DFT results

Compound  Space group  Case  Functional  Remark  Result  expt.
Be  P6$_{3}$/mmc, hexagonal  -  PBE+D3  -  volume 7 Å³/atom  volume = 8.11 Å³/atom (diffraction)
cubic SZn  -  -  HSEsol  -  elastic constant C33 111 GPa; elastic constant C44 49.7 GPa; elastic constant C66 49.7 GPa  C44 = 46.2 GPa (cubic SZn structure)
Na2In2GeSe6  Cc  -  HSE06  -  lattice constant a 12.738 Å; lattice constant b 8.355 Å; lattice constant c 12.990 Å; cell angle β 108.39 degrees  -
δ-CsPbI3  Pnma  -  SCAN  -  formation energy -1.1 eV/atom  formation enthalpy = -538.9 kJ/mol, or -1.117 eV/atom (solution calorimetry in DMSO)
Mn$_{3}$Sn  P6$_{3}$/mmc, hexagonal  -  HSE06+D3  D3 may have made this false; near a switch in D3  isotropic shear modulus 44.5 GPa; isotropic Young's modulus 111 GPa; isotropic Poisson's ratio 0.248; elastic constant C11 131 GPa; elastic constant C12 39.2 GPa; elastic constant C13 47.5 GPa  C13 = 18.1 GPa (hexagonal kagome, antiferromagnetic, single crystal, 300 K, resonant ultrasound spectroscopy)
Cs3Nb2AsSe11  Cc  -  r2SCAN  -  lattice constant a 15.453 Å; lattice constant b 14.160 Å; lattice constant c 10.365 Å; cell angle β 97.50 degrees  -
D03 AlFe$_{3}$  -  -  rev-vdW-DF2  -  isotropic shear modulus 79.7 GPa; isotropic Young's modulus 209 GPa; isotropic Poisson's ratio 0.311; elastic constant C11 226 GPa; elastic constant C12 164 GPa; elastic constant C13 164 GPa  Young's modulus = 140 GPa, C11 = 179 GPa (sound velocities), C12 = 131 GPa (sound velocities)
Bi$_{3}$ClO$_{4}$  C2/c, monoclinic  -  r²SCAN+D4  -  volume 19 Å³/atom  volume = 18.66 Å³/atom (293 K, diffraction)
Cs$_{2}$Ge$_{3}$Te$_{8}$Zn  P2$_{1}$2$_{1}$2$_{1}$, orthorhombic  geometry optimized at the r²SCAN+rVV10 level  mBJ  -  theoretical least direct gap 0.99 eV  band gap = 1.07 eV (orthorhombic)
schafarzikite (FeO$_{4}$Sb$_{2}$)  -  -  r²SCAN+U  without LO-TO splitting  highest zone-center phonon 731 cm-1  highest zone-centre phonon = 709 cm⁻¹ (polarised Raman)
xenotime-type LuO$_{4}$P  -  -  r2SCAN  -  elastic constant C33 397 GPa; elastic constant C44 86.6 GPa; elastic constant C66 24.0 GPa  C33 = 382 GPa (Brillouin scattering), C44 = 84.6 GPa (Brillouin scattering), C66 = 21.7 GPa (Brillouin scattering)
rock-salt CaS  Fm-3m, cubic  -  HSEsol  -  TO phonon at Γ 235 cm⁻¹  zone-centre TO phonon = 229 cm⁻¹
L12 LaPd3  Pm-3m  -  r2SCAN  -  cohesive energy 4.88 eV per atom  -
hauerite (MnS$_{2}$)  -  -  HSE06+D3  D3 may have made this false  bulk modulus 73 GPa  bulk modulus = 65.9 GPa (pyrite, powder, 300 K, synchrotron XRD in diamond anvil cell)
Ti4O7  P-1  on the r2SCAN+U structure  PBE0  -  theoretical least direct gap 1.99 eV  -
KTaO3  Pm-3m  on the r2SCAN structure  r²SCAN with its own U and V  -  theoretical band gap 3.4 eV  band gap = 3.5 eV (perovskite)
MgS  F-43m  on the r2SCAN structure  DD-r²SCANH  -  theoretical least direct gap 5.69 eV  -
Heusler Co$_{2}$FeSi  -  -  BEEF-vdW  -  magnetic moment 1.4 μB/atom  saturation moment per atom = 1.492 μB (L2_1 Heusler, 5 K, SQUID magnetometry)
IrSb$_{3}$  Im-3, cubic  -  RPBE  -  longitudinal speed of sound 4.38 km/s; transverse speed of sound 2.56 km/s; Debye temperature 284 K  longitudinal speed of sound = 4675 m/s (skutterudite, 298 K, ultrasonic), transverse speed of sound = 2717 m/s (skutterudite, 298 K, ultrasonic), Debye temperature = 303 K (skutterudite)
RhSb3  Im-3  on the r2SCAN structure  HSE06 with spin-orbit coupling  -  theoretical band gap 0.1 eV  -
Cl$_{3}$Ta  C2/m, monoclinic  -  r2SCAN  -  magnetic moment 0.0 μB/atom  -
In$_{3}$Ru  P4$_{2}$/mnm, tetragonal  -  revPBE+D3  -  volume 22 Å³/atom  -
inverse spinel Fe$_{2}$MgO$_{4}$  Imma, orthorhombic  -  revPBE  in the model cell's axes, which needn't be the real crystal's  elastic constant C11 242 GPa; elastic constant C12 84.3 GPa; elastic constant C13 106 GPa; elastic constant C33 224 GPa; elastic constant C44 86.0 GPa; elastic constant C66 51.7 GPa  -
rock-salt BaO  -  -  HSEsol  -  formation energy -2.6 eV/atom  formation enthalpy = -554 kJ/mol (298 K)
Na2SrGeS4  R3c  -  LAK  -  theoretical least direct gap 3.37 eV  band gap = 3.8 eV (powder, optical absorption edge)
pyrite-type RhSe$_{2}$  -  -  optB88-vdW  -  formation energy -0.4 eV/atom  -
ZnCr2O4  Fd-3m  on the r2SCAN+U structure  r²SCAN+U with independent particles and HSE06's gap, where absorption reaches 1 per μm  -  theoretical optical gap 4.97 eV  -
NiWO4  P2/c  -  r²SCAN+U  with HSE06's ε∞  highest phonon at Γ with LO-TO splitting 902 cm⁻¹  -
Dy2S3  Pnma  -  rVV10  -  formation energy -2.2 eV/atom  -
Nd2Zr2O7  Fd-3m  -  r²SCAN+rVV10  -  formation energy -3.8 eV/atom  formation enthalpy = -4122 kJ/mol (298 K)
cubic Laves phase Al$_{2}$La  -  -  LDA  -  formation energy -0.5 eV/atom  formation enthalpy = -150.62 kJ/mol (298 K)
Au$_{3}$Hf  Pmmn, orthorhombic  -  r²SCAN+D4  -  lattice constant a 4.811 Å; lattice constant b 6.037 Å; lattice constant c 4.905 Å  -